formula  symmetry  observed  functional  average volume per atom [Å³/atom]
C17H16O2  P-1, No. 2  -  r2SCAN+rVV10  9.0
Th3Ga2  P4/mbm, No. 127  volume 27.03 Å³/atom (diffraction)  r2SCAN  27.2
Ca2Ag3AuGa4  P-4m2, No. 115  -  r2SCAN  20.5
NaY3Te4  Cmmm, No. 65  -  r2SCAN+rVV10  29.4
Sc6Ni2As  Immm, No. 71  -  r2SCAN  19.6
Sc6Ge5  Ibam, No. 72  -  r2SCAN  19.7
Na2HgPuO6  Pnnm  -  r2SCAN  14.7
Sc6InS3  P2_1/m, No. 11  -  r2SCAN  20.7
SrCo2C2  I4/mmm  -  r2SCAN  12.2
Pd4Cu4Au3  Immm, No. 71  -  r2SCAN  14.5
Ba3PaO6  R-3  -  r2SCAN  20.6
La4Pd12Pt  Im-3m, No. 229  -  r2SCAN  18.9
WPtAu  P4/nmm, No. 129  -  r2SCAN  16.2
ScTa5C4  C2/m, No. 12  -  r2SCAN  13.1
KH5  Imm2, No. 44  -  r2SCAN  11.8
Ba2AlRuO6  R-3m, No. 166  -  r2SCAN  13.1
YRhC2  Amm2  -  r2SCAN  13.3
Eu(TeO3)Cl  Pnma, No. 62  -  r2SCAN  20.4
C14H4N4F6  P-1  volume 11.05 Å³/atom (100 K, diffraction)  r2SCAN+rVV10  10.5
Ta2AuAl  Pmmm, No. 47  -  r2SCAN  16.9
La2CuScSe5  Cmc2_1, No. 36  -  r2SCAN  24.0
BaMnF4  I4/mcm  BaMnF4 (Cmc21): volume 15.93 Å³/atom (255 K, diffraction)  r2SCAN+U  16.9
Ni2IrSi  P4/mmm, No. 123  -  r2SCAN  11.7
Ag3SiP7  P21/m  -  r2SCAN  18.8
Sr3(BO3)2 (strontium orthoborate)  C2/m, No. 12  Sr3(BO3)2 (R-3c): volume 13.48 Å³/atom (diffraction)  r2SCAN  13.3
Fr2TlInBr6  Fm-3m  -  r2SCAN+rVV10  38.3
Rb2KRhF6  Fm-3m, No. 225  volume 17.48 Å³/atom (diffraction)  r2SCAN  17.6
NiPt2  Pnma, No. 62  -  r2SCAN  14.2
PdSnSb  P2_1/c, No. 14  -  r2SCAN  23.0
BaGa4Ge3  P4/mmm, No. 123  -  r2SCAN  21.8
Pd5Pt4Si4  I4/m, No. 87  -  r2SCAN  14.4
CsSrHoCl6  P312, No. 149  -  r2SCAN+rVV10  36.4